crystal, space group, theory, remark, volume per atom [Å^3/atom], experiment
La3YCu4S4Te4, P1, HSE, -, 23.2, -
TiMoSi4, C2/m, r²SCAN, -, 14.2, -
Ba2Pt3Cu, R-3m, GGA-PBEsol, -, 20.1, -
RbAg3Te2, C2/m, r²SCAN, -, 29.0, volume 28.47 Å³/atom (diffraction)
Bi2Sb4O8BrCl, I4/mmm, r²SCAN, -, 16.7, -
Cs3TaO4, I-42m, r2SCAN+D3(BJ)-ATM, -, 27.3, -
Au5Cu4, I4/mmm, GGA-PBEsol, -, 14.6, -
hexagonal Gd2O2S, P-3m1, GGA-PBEsol, -, 16.6, "volume 17.15 Å³/atom (293 K, diffraction)"
Li2RaSnSe4, I-42m, MS-PBEl, -, 28.9, -
beta-PtO2, -, GGA-PBEsol, -, 10.7, -
SmBiO2Br2, P4mm, CHGNet 0.3.0 (machine-learned potential), doubtful: it relaxed to a cell whose proportions differ from the given one's by over 8%, 24.2, -
Ti2NiPtAl10, I4/mmm, GGA-PBEsol, -, 15.7, -